Computed values

TlSnSbBr6 (P312) (-2.4% biaxial strain in the (0001) plane) was studied in PBEsol, where its volume per atom equals 36.6 Å3/atom.
Within r2SCAN, rhombohedral In3Al2N4Sb (R3m, No. 160) is found to have a volume per atom of 16.6 Å3/atom.
When CaIrO3 (Cmcm) at ambient pressure is measured, the volume is 11.29 Å³/atom (2 K, diffraction). Within r2SCAN+SOC, hexagonal calcium iridate (P6322, No. 182) (at 2 gigapascals) is found to have a volume per atom of 13.3 Å3/atom.
monoclinic MgHg2S3 (Cm, No. 8) (atomic ordering with Imm2 symmetry) was studied in PBEsol, where its volume per atom equals 24.4 Å3/atom.
Within r2SCAN, La2NiCu (Fm-3m) is found to have a volume per atom of 23.1 Å3/atom.
cubic MgCo3V4O12 (Im-3, No. 204) was studied in PBEsol (remark: doubtful), where its volume per atom equals 9.3 Å3/atom.
triclinic C6H10BrNPbS2 (P-1, No. 2) was studied in HSE06+D3, where its volume per atom equals 12.3 Å3/atom.
As measured, unstrained Ca2Ta2O7 (Fd-3m) has a volume of 12.67 Å³/atom (diffraction). Ca2Ta2O7 (Fd-3m) (+1.6% uniaxial strain along [111]) was studied in HSE06, where its volume per atom equals 13.1 Å3/atom.